Simulation summary

- MoCrS4 [P-6m2], +1.2% (0001) biaxial strain: r²SCAN+rVV10 volume 17.5 Å^3/atom
- fluorite-type cobalt disilicide, +3% (001) biaxial strain: GFN1-xTB (tight binding) volume 14.0 Å^3/atom; vs experiment: unstrained CoSi2 (Fm-3m): volume 12.87 Å³/atom (diffraction)
- SnSi4C5 [Imm2], at p = 4 GPa: GFN1-xTB (tight binding) volume 11.4 Å^3/atom
- BeGa2P2S [P-6m2]: PBE volume 19.5 Å^3/atom
- TiCo2Al [P4/mmm], -1.5% uniaxial strain along [001]: SevenNet-0 (machine-learned potential) volume 12.3 Å^3/atom
- Ru2PtCuAl2 [P4/mmm]: PBE volume 13.7 Å^3/atom
- Ba2HfZrO6 [P4/mmm]: MACE-MPA-0 (machine-learned potential) volume 15.1 Å^3/atom
- Pt4Mn3Al [Im-3m]: MACE-MPA-0 (machine-learned potential) (remark: not the ground state) volume 14.9 Å^3/atom
- TiNbRu2 [P4/mmm]: PBEsol volume 14.7 Å^3/atom
- InAgO [C2/m]: PBEsol volume 17.9 Å^3/atom
- Ru2Co2NiSi10 [R3m], +3% (0001) biaxial strain: CHGNet 0.3.0 (machine-learned potential) volume 14.2 Å^3/atom
- Bi2O2Te [I4/mmm]: MACE-MPA-0 (machine-learned potential) volume 20.6 Å^3/atom
- ScInO3 [R32]: r2SCAN volume 12.3 Å^3/atom
- LuPb2 [I4/mmm]: PBE volume 28.9 Å^3/atom; vs experiment: volume 30.03 Å³/atom (diffraction)
- gallium mononitride: optB88-vdW volume 11.8 Å^3/atom; vs experiment: volume 11.52 Å³/atom (diffraction)
- Cu2NiSn [Fm-3m]: MACE-MPA-0 (machine-learned potential) volume 13.9 Å^3/atom; vs experiment: volume 13.26 Å³/atom (diffraction)
- WTaS4 [P-3m1]: rev-vdW-DF2 volume 18.8 Å^3/atom
- SnSi3O8 [C2]: PBEsol volume 15.6 Å^3/atom
- L12 Pt3Sn, at p = 4 GPa: PBE volume 16.4 Å^3/atom; vs experiment: Pt3Sn (Pm-3m) at ambient pressure: volume 16.00 Å³/atom (diffraction)
- Th3Al2 [P4/mbm], -1.5% (001) biaxial strain: r2SCAN volume 27.3 Å^3/atom
- TaMoCo6 [P-6m2], at p = 2.5 GPa: PET-OMat-S (machine-learned potential) volume 11.6 Å^3/atom
- HfVMoN3 [P3m1], at 4.5 GPa: PBE volume 10.4 Å^3/atom
- Na2VF6 [P-3m1]: PBE+D3(BJ) volume 12.3 Å^3/atom
- TiPt3Si4 [Pm], -1.5% (001) biaxial strain: PET-MAD-S 1.6 (machine-learned potential) volume 15.0 Å^3/atom
- Pb2HfTiO6 [P4mm], +1% uniaxial strain along [001]: MACE-MPA-0+D3(BJ) (machine-learned potential) volume 13.7 Å^3/atom
- Fe3Co2Pd [P-3m1]: r2SCAN volume 12.3 Å^3/atom
- Ca3Ni2Al7 [R-3m]: PBE volume 18.9 Å^3/atom
- elemental iron [Im-3m], +0.8% (001) biaxial strain: LDA volume 10.5 Å^3/atom; vs experiment: unstrained Fe (Im-3m): volume 11.76 Å³/atom (298 K, diffraction)
- ScSbSe3 [R3m]: LDA volume 24.0 Å^3/atom
- Sr2SbF [P4/mmm]: SevenNet-l3i5 (machine-learned potential) volume 29.8 Å^3/atom
- boron nitride [P-6m2], +0.5% [11-20] uniaxial strain: GFN1-xTB (tight binding) volume 9.3 Å^3/atom; vs experiment: unstrained BN (F-43m): volume 5.91 Å³/atom (diffraction)
- Nb2TiMoO8 [Cm]: r2SCAN (remark: not the ground state; doubtful) volume 13.2 Å^3/atom